- SrCaMn4Ge4 [Cmmm]: HSEsol average volume per atom 20.2 Å³ per atom
- Ru3 Ta1 [P6<sub>3</sub>/mmc]: r2SCAN+SOC average volume per atom 14.5 Å³ per atom
- Co2 In1 Mg1 [Fm-3m]: r2SCAN+rVV10 average volume per atom 13.8 Å³ per atom
- Mo1 Ti7 [P4/mmm]: r2SCAN average volume per atom 16.8 Å³ per atom
- Nb1 S1 [Cmcm]: r2SCAN average volume per atom 15.6 Å³ per atom [experiment: Nb1 S1 (P-6m2): volume = 15.55 Å³/atom (diffraction)]
- TiVAl6 [P4/mmm]: r2SCAN average volume per atom 15.0 Å³ per atom
- FeNi2Te4 [C2/m], at 10 GPa: LDA average volume per atom 17.7 Å³ per atom
- Cd1 Hg1 Se1 Te1 [R3m]: HSE12 average volume per atom 32.0 Å³ per atom